Crystal; Symmetry; Case; Theory; Remark; Result; experimental value
MgCd2ZnO4; P3m1; -4.5% biaxial strain in the (0001) plane; DFT-PBEsol; -; theoretical bandgap 0.00 eV; -
YAl3N4; Pm; -; DFT-PBE; -; mean atomic volume 12.4 Å3/atom; -
Pb3ZrTi2O9; Pm; -1% uniaxial strain along [010]; DFT-PBE; doubtful; harmonic mean of the directional hole effective masses 0.522 m0; -
Ga5N4As; I-4m2; -; AM05; -; density of states within about 0.2 eV of the Fermi energy 0.088 states/eV per atom; -
Ti; Im-3m; -; DFT-PBE; -; mean atomic volume 17.3 Å3/atom; volume = 17.68 Å³/atom (298 K, diffraction)
InGaAl2P4; P-4m2; -; DFT (r2SCAN); -; theoretical bandgap 1.89 eV; -
GaAlInB5N8; Pm; -0.75% biaxial strain in the (001) plane; DFT-PBEsol; -; mean atomic volume 8.2 Å3/atom; -
Co4GeSn; P-6m2; -; DFT (r2SCAN); -; "density of states within about 0.2 eV of the Fermi energy 1.518 states/eV per atom; electron spin polarization in an energy window around EF -75.40 %; maximum site-projected spin moment 1.699 μ_B"; -
InGa3P4; Amm2; on the lattice of InGa3As4; SevenNet-0 (machine-learned potential); -; min. optical phonon freq. at Γ (imag. as negative) 75.93 cm^-1; -
SiO2; Fd-3m; -1.2% uniaxial strain along [111]; DFT-PBEsol; -; "lattice parameter a 7.422 angstrom; density 1.952 g/cm^3; ⟨dNN⟩ 1.605 angstrom; shortest Si nearest-neighbour distance 1.602 angstrom; longest Si–X distance (X = first-shell neighbor) 1.609 angstrom; mean transverse strain ε_trans 0.332 %"; "unstrained SiO2 (beta cristobalite, Fd-3m): a = 7.16 Å; unstrained SiO2 (β-cristobalite (high), Fd-3m): density = 2.2 g/cm³ (high-temperature phase)"
2H-cuprous aluminate; P63/mmc; -; WC; -; mean atomic volume 10.0 Å3/atom; volume = 9.99 Å³/atom (diffraction)
TiNbO4; I-4m2; +1.6% uniaxial strain along [110], other dimensions held; MACE-MPA-0 (machine-learned potential); -; "elastic strain energy 2.318 meV per atom; stress along the uniaxial loading direction (positive for tension) 3.633 GPa"; -
Mn2SeTe; P-6m2; -0.8% biaxial strain in the (0001) plane; PET-OMat-S (machine-learned potential); -; mean atomic volume 21.0 Å3/atom; -
PbReS2Se2; P3m1; at 3 GPa; rev-vdW-DF2; -; mean atomic volume 21.0 Å3/atom; -
gallium(II) telluride; -; two-dimensional crystal; DFT-PBE; -; ionization potential 5.31 eV; -
MoCSi; I4mm; +0.8% biaxial strain in the (001) plane; DFT-PBE; -; mean atomic volume 12.3 Å3/atom; -
VMoH; Cm; -; DFT-PBEsol; -; "density of states within about 0.2 eV of the Fermi energy 0.402 states/eV per atom; mean Fermi velocity ⟨vF⟩ 5.377 10⁵ m/s"; -
Sr2TiCoO6; P4/mmm; +1.5% uniaxial strain along [001]; DFT-PBEsol; -; mean transverse strain ε_trans -0.383 %; -
InGaN2; P3m1; -; PET-OMat-S (machine-learned potential); -; "G_VRH 72.34 GPa; Young's modulus E in the Hill approximation 184.4 GPa; elastic tensor component C11 234.5 GPa; elastic tensor component C12 88.29 GPa; elastic tensor component C13 74.96 GPa; elastic tensor component C33 283.6 GPa"; -
HfWO5; Pmn21; -; DFT-PBEsol; doubtful: it includes the strain energy of another functional's geometry; formation energy from the elements -2.63 eV/atom; -
AsSbSTe2; -; sheet, -1% biaxial strain in its plane; DFT-PBE; -; "elastic strain energy 1.646 meV per atom; mean in-plane stress (σxx + σyy)/2 (negative in compression) -0.975 N/m"; -
Ti2AgN2; P4mm; at 10 GPa; DFT-PBEsol; -; "lattice parameter a 3.875 angstrom; lattice parameter c 4.546 angstrom; density 5.634 g/cm^3; ⟨dNN⟩ 1.990 angstrom; mean radius of the first coordination shell around the silver site 2.062 angstrom"; -
zinc metatitanate; C2/m; -; DFT-PBEsol; doubtful; harmonic mean of the directional hole effective masses 2.359 m0; -
InGa4Sb5; R3m; +2% biaxial strain in the (0001) plane; DFT-PBEsol; -; "elastic strain energy 7.017 meV per atom; average in-plane stress (σxx + σyy)/2 (tensile > 0) 1.905 GPa"; -